Computed values

| compound | symmetry | case | method | result | experiment |
|---|---|---|---|---|---|
| NaBiS2 | R-3m | - | HSE06+D3 | net moment 0.00 μB per atom | - |
| La₄Cu₂O₄Se₃ | R-3m | - | r²SCAN+rVV10 | volume 19.3 Å³ per atom | - |
| Cs₂PdSb₂ | Cmcm | - | HSEsol | volume 38.1 Å³ per atom | - |
| Tl₄VBr₆ | Im-3m | - | r²SCAN+U+rVV10 | net moment 0.00 μB per atom | - |
| Hf2Br3Cl3 | Pmmn | - | DFT-HSE06 | calculated least direct gap 0.82 eV | - |
| Cs₂CuO₂ | Ibam | - | DFT-r2SCAN | calculated least direct gap 1.02 eV | - |
| Sr₂ScO₄ | I4/mmm | - | DFT-PBE | calculated band gap 0.00 eV | - |
| Hf2Be4O | P-6m2 | - | DFT-r2SCAN | shear modulus 112.4 GPa; Young's modulus 267 GPa | - |
| NbAu₃ | Cmcm | - | DFT-r2SCAN | density 16.30 g/cm³; energy above competing phases 40 meV/atom; cohesive energy 4.26 eV/atom; states at Fermi level 0.47 per eV per atom | - |
| OsAsTe | P2₁/c | - | DFT-HSE06 | calculated least direct gap 1.61 eV | - |
| FeSnF₅ | I4 | - | DFT-r2SCAN | density 4.09 g/cm³; energy above competing phases 78 meV/atom; cohesive energy 4.21 eV/atom | - |
| Rb2CoS2 | Ibam | - | r²SCAN+rVV10 | volume 27.6 Å³ per atom | - |
| BaSn(SO₄)₂ | I-4 | - | DFT-PBE | density 4.35 g/cm³; energy above competing phases 66 meV/atom; cohesive energy 4.74 eV/atom | - |
| KNi₆Sn₆ | R-3m | - | r²SCAN+rVV10 | energy of formation -0.18 eV per atom | - |
| CsAlTiO₄ | Imm2 | - | DFT-r2SCAN | density 3.50 g/cm³; cohesive energy 5.96 eV/atom | - |
| Tm₂Cu₃Be | P6₃/mmc | - | DFT-r2SCAN | density 9.55 g/cm³; energy above competing phases 75 meV/atom; states at Fermi level 0.56 per eV per atom | - |
| monoclinic NaSbS₂ | - | - | HSEsol | volume 23.6 Å³ per atom | NaSbS2 (P-1): volume 23.95 Å³/atom (diffraction) |
| LaSI | P63mc | - | r²SCAN+D4 | calculated band gap 2.97 eV | - |
| ZnBe₂MoN₄ | I-4 | - | HSE06, on the structure from r²SCAN+rVV10, of the electrons alone, at long wavelengths | refractive index in HSE06 2.546; birefringence in HSE06 0.039 | - |
| Mn₂GaC MAX phase | - | - | DFT-PBE | density 7.17 g/cm³; energy above competing phases -31 meV/atom; cohesive energy 4.71 eV/atom; states at Fermi level 0.59 per eV per atom | density 6.96 g/cm³ (theoretical density from lattice parameters) |
| ErYN₂ | R-3m | - | r²SCAN+rVV10 | density 8.28 g/cm³; energy above competing phases 2 meV/atom | - |
| Ti₃Ru₃Ge₂Si | P-62m | - | DFT-r2SCAN | energy of formation -0.79 eV per atom | - |
| CrTe₃ | R-3 | - | r²SCAN+rVV10 | energy of formation -0.10 eV per atom | - |
| Nb₂Ni₂In | P4₂/mnm | spin-restricted | DFT-r2SCAN | bulk modulus 186 GPa | - |